First-principles data

Within BEEF-vdW, Cd6ZnS7 (space group R3m) (remark: doubtful: it includes the strain energy of another functional's geometry) is found to have an energy of formation of -0.69 eV per atom.

ScNi5Al4 (space group P4/mmm) was studied in DFT (PBEsol), where its lowest optical phonon at the zone centre (negative if imaginary) equals 84.63 cm⁻¹, its resistivity from phonons at 300 K (in the basal plane) equals 8.652 μΩ cm, its resistivity from phonons at 300 K (along c) equals 12.62 μΩ cm, its electron-phonon coupling constant λ equals 0.305 and its electrons' mean free path at 300 K equals 11.57 nm.

Within HISS, MgScNO (space group P4/mmm) is found to have a computed band gap of 2.65 eV.

MnCo (space group Pmma) (under biaxial strain of +1% in the (001) plane) was studied in r2SCAN meta-GGA, where its density of states within about 0.2 eV of the Fermi level equals 0.882 states/eV per atom, its mean Fermi velocity equals 3.017 10⁵ m/s, its energy relative to the unstrained cell equals 4.168 meV/atom and its mean in-plane stress, positive in tension equals 6.290 GPa.

YAuP2 (space group I-4m2) (with the lattice vectors of YNiP2) was studied in r²SCAN+rVV10, where its density of states within about 0.2 eV of the Fermi level equals 0.184 states/eV per atom and its mean Fermi velocity equals 6.566 10⁵ m/s.

When CoAs (Pnma) is measured, the volume is 13.52 Å³/atom (diffraction). CoAs (space group Pnma) was studied in r²SCAN+rVV10, where its volume equals 13.0 Å³ per atom.

Within r2SCAN meta-GGA, Pb2HgSn2S5 (space group R-3m) is found to have a lowest optical phonon at the zone centre (negative if imaginary) of -35.05 cm⁻¹.

K2SeCl4 (space group I4/mmm) was studied in HSE06 hybrid DFT, where its volume equals 31.3 Å³ per atom.

Within DFT (PBEsol), scheelite-type ZrGeO4 is found to have an energy of formation of -2.69 eV per atom.

Within r2SCAN meta-GGA, ordered Sr0.5Ca1.5Zn (space group P4mm) is found to have a bulk modulus of 24 GPa.

ordered SnS1.5Se0.5 (space group C2/m) was studied in rVV10, where its volume equals 25.0 Å³ per atom.

Ca2TeCl2 (space group P-3m1) was studied in DFT (PBEsol), where its shear modulus (Hill average) equals 16.29 GPa, its Young's modulus (Hill average) equals 42.90 GPa, its elastic constant C11 equals 62.91 GPa, its elastic constant C12 equals 29.54 GPa and its elastic constant C13 equals 34.74 GPa.

NbPd3 (space group P63/mmc) was studied in DFT (PBEsol), where its density of states within about 0.2 eV of the Fermi level equals 0.574 states/eV per atom.

Cu3CdZn2O6 (space group P3m1) was studied in SevenNet-l3i5 (machine-learned potential), where its elastic constant C44 equals 11.23 GPa, its Poisson's ratio (Hill average) equals 0.438, its longitudinal speed of sound in a polycrystal equals 4.870 km/s, its transverse speed of sound in a polycrystal equals 1.614 km/s and its elastic Debye temperature equals 233.9 K.

Within DD-r²SCANH, Rb2ZrCl2I4 (space group C2/m) is found to have a computed band gap of 3.98 eV.

Ba2Lu2O5 (space group P4/mmm) (under biaxial strain of +3% in the (001) plane) was studied in r2SCAN meta-GGA, where its mean electronic relative permittivity equals 4.003, its long-wavelength refractive index (mean over directions) equals 2.001 and its birefringence (extraordinary less ordinary index) equals 0.039.

Within rev-vdW-DF2, Sr2ScNbO6 (space group Fm-3m) is found to have a computed smallest direct gap of 2.825 eV.

Within DFT (PBEsol), Ga2SeSTe (space group Cc) is found to have a static permittivity of 9.9.

GaAl2As3 (space group Pmn21) was studied in PET-OMat-S (machine-learned potential), where its energy of formation equals -0.43 eV per atom.

K3In2Br5 (space group I4/mmm) (+3.38% shear deformation between [110] and [001]) was studied in HSE06 hybrid DFT, where its mean distance to the nearest neighbour equals 3.332 Å, its shortest distance from K to its first shell of neighbours equals 3.327 Å and its longest distance from K to its first shell of neighbours equals 3.345 Å.

stannite Ag2ZnSnS4 (ε_biax = +1.5% in the (001) plane, all other strains zero) was studied in GW (G0W0@r²SCAN), where its computed smallest direct gap equals 1.307 eV.

Y2Ru3Ni (space group R-3m) (with the lattice vectors of Sc2Ru3Ni) was studied in optB88-vdW, where its density of states within about 0.2 eV of the Fermi level equals 0.638 states/eV per atom.

In4BiSb3 (space group P-43m) was studied in PET-OMat-S (machine-learned potential), where its mean lattice thermal conductivity at 300 K equals 4.385 W/(m K) and its mean lattice thermal conductivity at 300 K with a single isotope of each element equals 4.390 W/(m K).

Mo5RuRhAl (space group Pmm2) was studied in HSE06 hybrid DFT, where its energy of formation equals -0.14 eV per atom.